With SCAN, we obtain for orthorhombic PbCsI<sub>2</sub>Br (Pmmm) (Pmmm initial structure) (remark: doubtful: it includes the strain energy of another functional's geometry) a formation energy of -1.32 eV/atom. Calculations on TaNbS5 (I4mm) with DFT-r2SCAN yield a formation energy of -0.62 eV/atom. Calculations on trigonal GeSi<sub>3</sub>O<sub>8</sub> (P312) (ordering with P312 symmetry, 50% of pairs unlike) with TPSS (remark: doubtful: it includes the strain energy of another functional's geometry) yield a formation energy of -2.57 eV/atom. With vdW-DF-cx, we obtain for orthorhombic ZrHfN (Cmmm) (remark: doubtful: it includes the strain energy of another functional's geometry) a formation energy of -1.52 eV/atom. Measurements on PtGe (Pnma) find a formation enthalpy of -91 kJ/mol (by direct synthesis calorimetry). Calculations on cubic platinum monogermanide (PtGe) (F-43m) with DFT-PBEsol yield a formation energy of -0.12 eV/atom. Calculations on monoclinic AgNa<sub>5</sub>F<sub>6</sub> (P2/m) with DFT-PBE yield a formation energy of -2.40 eV/atom. With PBE+D3(BJ), we obtain for monoclinic As<sub>4</sub>P<sub>3</sub>Cl<sub>3</sub> (Pc) a formation energy of -0.11 eV/atom. With DFT (LDA), we obtain for orthorhombic HFeS<sub>2</sub> (Pnnm) a formation energy of -0.56 eV/atom.